Computed values

KRbU2O6 (Fm-3m), +3% uniaxial strain along [111], other dimensions held by HSE06 -> largest local magnetic moment (spin contribution) 0.886 μB
TiCoSi (Pnma), at 2 GPa by LDA -> average DOS within approximately ±0.4 eV of the Fermi level 0.759 states/eV per atom
Mg4Pt2PdIn (R-3m) by HSE06 -> volume 17 A^3/atom
W3Ag2Ni (P4/mmm) by HSE03 -> B0 221 GPa
NaIn3 (Pm-3m) by HSE06 -> calculated band gap 0.0 eV
PF3 (Ama2) by GW (G0W0 from r2SCAN) (remark: doubtful: the result may owe much to the strain of another method's geometry) -> 589 nm reflectivity 2.219 %, refractive index at a wavelength of 589 nm 1.350, refractive index at a wavelength of 193 nm 1.410, optical extinction coefficient at a wavelength of 193 nm 0.000
NaBaHgBi (F-43m), +1.5% biaxial strain in the (111) plane, other dimensions held by HSE06 (remark: doubtful) -> direction-averaged hole mass mh (harmonic mean) 1.026 m₀
CaLu2O4 (Fd-3m) by AM05 -> volume 15 A^3/atom; vs experiment: CaLu2O4 (Pnma): volume 13.29 Å³/atom (diffraction)
Ti4IrNi3 (R-3m), biaxially strained by -1.6% in the (0001) plane by PET-OMat-S (machine-learned potential) -> elastic strain energy 5.499 meV per atom, mean biaxial stress (tension positive) -3.987 GPa
GaAl3SbAs3 (P3m1) by r²SCAN -> single-crystal elastic constant C33 150.8 GPa, single-crystal elastic constant C44 32.67 GPa, ν_VRH 0.252, estimated Vickers hardness (empirical correlation) 6.100 GPa, polycrystalline longitudinal sound velocity 5.377 km/s, polycrystalline shear wave velocity 3.094 km/s
Sr2CuNiO3Se (P4/nmm) by r²SCAN -> magnetic moment 0.2 Bohr magnetons per atom
TiNbSn2As2 (P4mm), biaxially strained by +4.5% in the (001) plane by LAK -> calculated band gap 0.0 eV